Computed values

- Zr3ZnS (Cmcm, No. 63): r2SCAN bulk modulus 121 GPa
- wadeite (K2ZrSi3O9): r2SCAN+rVV10 shear modulus 41 GPa, Young's modulus 104 GPa
- LaCu2O4 (C2/c, No. 15): r2SCAN+U shear modulus 52 GPa, Young's modulus 141 GPa
- Sc2Ti2O7 (Fd-3m, No. 227), (331) surface plane: r2SCAN (remark: perhaps lowered by a distortion) surface energy 1.0 J/m²
- K3B6O10Br (R3m, No. 160), (11-23) surface plane: r2SCAN+rVV10 (remark: perhaps lowered by a distortion) surface energy 0.9 J/m²
- Zr2S (Pnnm): PBEsol magnetic moment 0.0 μB per atom
- orthorhombic MnCoSi (Pnma, No. 62): r2SCAN volume 12 Å³ per atom; vs experiment: volume = 12.34 Å³/atom (diffraction)
- NiB (nickel monoboride) (Cmcm, No. 63), (110) surface plane, spin-restricted: r2SCAN surface energy 2.0 J/m²